Computed values

With DFT (r2SCAN), we obtain for Mn2Pd5Cu in I4/mmm a lattice constant a of 5.547 Å, a unit cell dimension c of 7.543 Å, a ρ of 10.09 g cm⁻³ and a mean nearest-neighbour distance of 2.721 Å.
Calculations on Zr8C4S in P-4m2 with DFT (PBEsol) yield an atomic volume of 16.5 Å^3/atom.
Calculations on Sr4Hf3TiO11 in Pm with hybrid DFT (HSE06) (remark: doubtful) yield a computed E_gap of 0.61 eV.
Calculations on Sr2AsF in R-3m with DFT (r2SCAN) yield an atomic volume of 25.8 Å^3/atom.
Calculations on Co2ClI5 in Amm2 with PBEsol+DMFT yield a maximum long-time d-shell magnetic moment in the paramagnetic phase of 0.036 μ_B and a largest unscreened (instantaneous) d-shell local moment of 1.287 μ_B.
With DFT (PBEsol), we obtain for Sr6FeCoC8 in P-1 (same cell size and shape as Ba6FeCoC8) a total magnetic moment per atom of 0.05 μ_B/atom.
Calculations on NbV4Co5 in P4/mmm with DFT (LDA) yield an electronic density of states near the Fermi level (within about 0.2 eV) of 1.199 states/eV per atom.
In experiments on NbAs (I41md), the volume is 17.39 Å³/atom (diffraction). With DFT (r2SCAN), we obtain for NbAs in Cmcm an atomic volume of 17.2 Å^3/atom.